With r²SCAN, we obtain for WVN (space group #74) a theoretical density of 12.26 g cm⁻³, an average nearest-neighbour interatomic distance of 2.049 Å, a cell length a of 4.111 Å, a cell length b of 4.188 Å, a length of lattice vector c of 7.831 Å and an average nearest-neighbor distance at the 3-coordinate V site of 2.045 Å. Calculations on CuAu-I-type NiMn with r²SCAN yield a theoretical density of 7.581 g cm⁻³, an average nearest-neighbour interatomic distance of 2.529 Å, a cell length a of 2.915 Å, a length of lattice vector c of 2.929 Å and an average nearest-neighbor distance at the 12-coordinate Mn site of 2.657 Å. Measurements on NiMn (P4/mmm) find a = 2.61, c = 3.49 Å (diffraction). Calculations on Ga2InZr6N3 (space group #12) with r²SCAN yield a theoretical density of 7.045 g cm⁻³, an average nearest-neighbour interatomic distance of 2.439 Å, a cell length a of 5.661 Å, a cell length b of 9.795 Å, a length of lattice vector c of 7.414 Å and an angle between the a and c axes of the conventional cell of 104.7 degrees. Calculations on NbNaO2 (space group #160) with r²SCAN yield a theoretical density of 5.595 g cm⁻³, an average nearest-neighbour interatomic distance of 2.187 Å, a cell length a of 2.949 Å, a length of lattice vector c of 17.48 Å and an average nearest-neighbor distance at the 6-coordinate Na site of 2.339 Å. With r²SCAN, we obtain for InCu4Sc (space group #216) (+2.4% [001] uniaxial strain) a theoretical density of 7.891 g cm⁻³, an average nearest-neighbour interatomic distance of 2.603 Å, a smallest first-neighbour distance of indium of 2.892 Å, a longest In–X distance (X = first-shell neighbor) of 3.048 Å and a mean transverse strain ε_trans of -0.699 %. Calculations on PbSb2Te4 (space group #166) with r²SCAN+rVV10 yield a theoretical density of 6.860 g cm⁻³, an average nearest-neighbour interatomic distance of 3.085 Å, a cell length a of 4.361 Å, a length of lattice vector c of 42.39 Å and an average nearest-neighbor distance at the 6-coordinate Sb site of 3.095 Å. In the lab, PbSb2Te4 (R-3m) shows a = 4.35, c = 41.712 Å (X-ray diffraction). Calculations on PGaSO6 (space group #149) with r²SCAN yield a theoretical density of 4.427 g cm⁻³, an average nearest-neighbour interatomic distance of 1.764 Å, a cell length a of 4.765 Å, a length of lattice vector c of 4.365 Å and an average nearest-neighbor distance at the 6-coordinate P site of 2.114 Å. With r²SCAN, we obtain for Zn6TiO8 (space group Fm-3m) a theoretical density of 6.091 g cm⁻³, an average nearest-neighbour interatomic distance of 2.054 Å, a cell length a of 8.525 Å and an average nearest-neighbor distance at the 6-coordinate Ti site of 1.965 Å.